Calculated properties

tetragonal ordered In0.6Al0.4P (I-4m2), (001)-plane biaxial strain: -1% / TASK / computed min. direct gap 2.229 eV [observed: In0.6Al0.4P (alloy, P63mc): band gap = 2.23 eV (nanostructure, 300 K, photoluminescence)]
tetragonal Mg2LaZn2 (I4/mmm) / DFT-HSE06 (remark: without LO-TO splitting) / highest optical phonon frequency at Γ 255 cm-1
Ba5Ga (P4/mmm) / DFT (LDA) / computed Eg 0.00 eV
Zn2InGa3O8 (R-3m) / SevenNet-0 (machine-learned potential) / Hill-averaged shear modulus GH 59.68 GPa / VRH Young's modulus 159.1 GPa / stiffness matrix element C11 247.1 GPa / stiffness matrix element C12 118.2 GPa / stiffness matrix element C13 105.3 GPa / stiffness matrix element C33 279.3 GPa